VAl3 [I4/mmm], (100) surface, D022 structure, 16.8 Å slab, relaxed in the 1×1 cell, cut between atomic planes 1.87 Å apart, with V and Al outermost on both sides by DFT (r2SCAN) (remark: r2SCAN probably overstates the clean faces' magnetism) -> electron work function 4.55 eV
W(110) covered by one pseudomorphic Ru monolayer by r2SCAN+rVV10 (remark: the slab's magnetism may be an artefact; the clean slab's structure differs between functionals; the added element's arrangement is assumed) -> electron work function 4.58 eV
aluminum (111) surface with a quarter of its top-layer atoms replaced by magnesium by r2SCAN+rVV10 (remark: the added element's arrangement is assumed) -> electron work function 3.83 eV
Pt [Fm-3m], (465) surface, unreconstructed, vicinal to (111) by RPBE on rescaled PBEsol geometries (remark: not checked against measurements) -> electron work function 5.49 eV; vs experiment: Pt (Fm-3m): work function 5.32 eV (effective work function)
Ni (nickel) [#225], (243) surface plane, unreconstructed, vicinal to (111) by r2SCAN+rVV10 on rescaled PBEsol geometries (remark: not checked against measurements) -> electron work function 4.63 eV; vs experiment: Ni (fcc, Fm-3m): work function 5 eV (photoelectric)
WSi2 (tungsten disilicide), (5 4 -3) surface, C11b structure, unreconstructed, vicinal to (110) by r2SCAN+rVV10 on rescaled PBEsol geometries (remark: not checked against measurements) -> electron work function 4.33 eV
CdS (cadmium sulphide) [#216], (111) surface plane, 20.4 Å slab, relaxed in the 1×1 cell, cut between atomic planes 2.54 Å apart, with Cd outermost on one side and S on the other by DFT (r2SCAN) (remark: may depend on the slab's thickness) -> electron work function (on the side cut with Cd outermost) 2.78 eV, electron work function (on the side cut with S outermost) 7.23 eV
bare cubic TaN(100), distorted, in the lower form that is left once adsorbed SiF2 is removed by r2SCAN+rVV10 (remark: the thin slab distorts; the surface is metastable, as it has a lower form) -> electron work function 4.13 eV
TiN (titanium mononitride) [#225], (112) surface plane, unreconstructed, vicinal to Ti-ended (111), lowest-energy edge termination in PBEsol at midway chemical potentials, whose least coordinated atom is N with 3 neighbours, with 1.3 more N atoms per period than the crystal and its terraces would have by LDA on rescaled PBEsol geometries (remark: not checked against measurements) -> electron work function 4.10 eV; vs experiment: TiN (Fm-3m): work function 3.74 eV (approximate value)
IrSi [Pnma], (100) surface, MnP-type structure, axes b < a < c, 16.6 Å slab, relaxed in the 1×1 cell, cut between atomic planes 0.76 Å apart, with Si outermost on both sides by DFT (r2SCAN) -> electron work function 5.02 eV; vs experiment: IrSi (Pnma): work function 5.08 eV (photoemission in UHV)
Ir (iridium) [#225], (5 5 -1) surface, unreconstructed, vicinal to (110) by RPBE on rescaled PBEsol geometries (remark: not checked against measurements) -> electron work function 4.86 eV
Rh (rhodium metal) [#225], (5 3 -1) surface, unreconstructed, vicinal to (110) by LDA on rescaled PBEsol geometries (remark: not checked against measurements) -> electron work function 5.00 eV
CrSi2 (chromium disilicide) [#180], (0001) surface plane, C40 structure, 18.9 Å slab, relaxed in the 1×1 cell, cut between atomic planes 2.10 Å apart, with Cr and Si outermost on both sides by DFT (r2SCAN) -> electron work function 4.26 eV; vs experiment: CrSi2 (P6222): work function 3.7 eV
pseudomorphic Cu bilayer on the Mo(110) surface by DFT (PBEsol) (remark: the added element's arrangement is assumed) -> electron work function 4.40 eV